When the reaction Mo(N(CH3)2)4* → Mo(N(CH3)2)3* + N(CH3)2* on Mo(110) precovered with 1.7 N(CH3)2 per nm² (in-plane cell area 1.75 nm²) is calculated with harmonic transition-state theory on optB88-vdW//rev-vdW-DF2 (remark: the same calculation in rev-vdW-DF2 missed its lab check on clean surfaces' barriers; may be too fast, as any rise to the separated fragments isn't counted), the log10(k1/s⁻¹), forward step, T = 200 °C is 12.3, the log10(k1/s⁻¹), forward step, T = 300 °C is 12.4, the log10(k1/s⁻¹), forward step, T = 400 °C is 12.5 and the decadic logarithm of the reactive sticking coefficient at 300 °C in the absence of blocking by the layer is 0.0.
We ran HSE06 on r2SCAN geometries on an O atom (bonded to 2 Ga and 2 Zn at 1.87 to 2.17 Å) in amorphous Ga-Zn oxide (Ga:Zn = 1:2) (defect-free, quenched sample 2) (remark: such values missed their lab check; a learned potential made the glass) and found that its ¹⁷O quadrupole coupling C_Q (eQV_zz/h) is -2.71 MHz.
We ran r2SCAN+rVV10 on polar orthorhombic (Pca21) ZrO₂ with Ca on 6.25% of the cation sites and W on 6.25% of the cation sites (zero external stress, one Zr₂₈Ca₂W₂O₆₄ SQS supercell, one domain, index 1 for the long axis and 3 for the polar axis, pointing along P relative to fluorite) (remark: not checked against measurements) and found that its stiffness matrix element C44 is 82 GPa, its stiffness matrix element C55 is 80 GPa and its stiffness matrix element C66 is 115 GPa.
When the 18 Zn atoms in amorphous indium gallium zinc oxide with an atomic ratio of In:Ga:Zn = 1:2:1 (pristine, quenched model 2) is calculated with r2SCAN meta-GGA (remark: not checked against measurements; a learned potential made the glass), the average initial-state chemical shift in Zn 1s binding energy for the 11 sites that are 4-fold coordinated by oxygen, referenced to the mean over all zinc sites is 0.00 eV and the average initial-state chemical shift in Zn 1s binding energy for the 7 sites that are 5-fold coordinated by oxygen, referenced to the mean over all zinc sites is 0.00 eV.
In experiments on Sn2Au2Ba (P4/nmm), a = 4.793, c = 11.213 Å (273 K, diffraction). When Sn₂Au₂Ba (P4/nmm, No. 129) is calculated with r2SCAN meta-GGA, the a-axis length is 4.846 Å and the unit-cell parameter c is 11.208 Å.
We ran HSE06 on r2SCAN geometries on a Zn atom (bonded to 4 O at 1.98 to 2.00 Å) in a-InGaZnO₄ model prepared by cooling at 3 K/ps (pristine, quenched model 7) (remark: such values missed their lab check; a learned potential made the glass) and found that its zinc-67 quadrupolar coupling C_Q is -14.0 MHz.
We ran r2SCAN with HSE06 band edges on a Ca substitutional on Ga in zinc-blende GaAs (growth conditions chosen to minimise the dopant's formation energy, chemical potentials of -2.51 eV (Ca) and -0.85 eV (Ga) referenced to the elements) (remark: not checked against measurements) and found that its E_f(q = +1, EF = E_VBM) is 2.43 eV.
We ran binary-encounter-Bethe (BEB) theory on Hartree-Fock orbitals with an ωB97M-V threshold on gaseous AcOH (name: acetic acid) (remark: not checked against measurements) and found that its total electron impact ionisation cross-section at 100 eV is 7.21 Å², its total electron impact ionisation cross-section at 200 eV is 6.13 Å², its total electron impact ionisation cross-section at 500 eV is 3.80 Å² and its total electron impact ionisation cross-section at 1000 eV is 2.35 Å².
We ran r2SCAN+rVV10 on Gd:ZrO₂ in the antipolar Pbca phase, 6.25 cation% Gd, with compensating V_O on 1.56% of O sites (epitaxial constraint: polar phase (111), biaxial strain +3%, orientation of lowest energy for this phase, 1 SQS, Zr₃₀Gd₂O₆₃) and found that its average AIM (Bader) charge of Gd is 2.22 e, its average AIM (Bader) charge of Zr is 2.69 e and its average AIM (Bader) charge of O is -1.35 e.
When the reaction O-H* + RuO4 → O-RuO3(OH)* on fully OH-covered 4H-SiC(0001) with one OH on each top Si site (A = 0.98 nm² per cell) is calculated with HSE06-D3(BJ)//r2SCAN+rVV10 (remark: r2SCAN+rVV10 missed its lab check on barriers; a higher saddle may lie on the way; an electron probably moves on adsorption; on the hexagonally stacked one of this polytype's two terraces; the path was followed in a higher electronic state), the ΔE‡ (from the adsorbed state) is 1.68 eV.
When an interstitial O atom in 2H-WSe₂ (under the most favourable growth conditions for the dopant, Δμ_O = -2.5 eV relative to the elemental phase) is calculated with r2SCAN+rVV10 with HSE06 band edges (remark: a lower state may be missing; the defect may not keep this charge in a larger cell; not checked against measurements), the E_f(q = -2, EF = E_VBM) is 5.70 eV.
We ran r2SCAN meta-GGA on wurtzite GaN with 16.7% Zn and 8.33% Ta on the cation sublattice (zero stress, single Ga₃₆Zn₈Ta₄N₄₈ SQS, homogeneous polarization switching via the nonpolar h-BN-like phase) (remark: the same calculation in r2SCAN+rVV10 missed its lab check; real films switch at far lower fields) and found that its intrinsic coercive field for forward switching, from the steepest slope of the energy path is 33.6 MV/cm and its ideal coercive field from the steepest point of the switching energy profile, backward is 33.4 MV/cm.
When polar orthorhombic (Pca21) ZrO2 with Mn on 6.25% of the cation sites and compensating vacancies on 3.12% of the O sites (stress-free, one quasi-random Zr30Mn2O62 cell) is calculated with DFT (PBEsol) (remark: not checked against measurements), the mean high-frequency relative permittivity is 5.53.
We ran PBE0-D3(BJ)//ωB97X-D3(BJ) on GaF₂(NH₂) → GaF₂ + NH₂ (gas phase) (remark: not checked against measurements) and found that its 0 K bond dissociation energy is 3.58 eV.
We ran r2SCAN+rVV10 on P42/nmc Hf₀.₅Zr₀.₅O₂ containing 6.25 cation% Y, 6.25 cation% Sc and compensating vacancies on 3.12% of O sites (cell and ions relaxed to zero stress, single Hf₁₄Zr₁₄Y₂Sc₂O₆₂ SQS cell) (remark: the tetragonal cell is distorted, and is tetragonal only on average) and found that its average dynamical charge of Y, Born (transverse) is 3.95 e, its average dynamical charge of Hf, Born (transverse) is 5.22 e, its average dynamical charge of Zr, Born (transverse) is 5.35 e, its average dynamical charge of Sc, Born (transverse) is 3.95 e and its average dynamical charge of O, Born (transverse) is -2.64 e.
When Hf-substituted perovskite SrTiO₃ (1 Hf on Ti sites per 4 formula units) (fully strained epitaxial (001) film on SrRuO₃, P4 phase) is calculated with DD-PBE0 on r2SCAN+rVV10 geometries (remark: not checked against measurements; functionals give different space groups; for one orientation of the dopants), the calculated bandgap is 3.68 eV.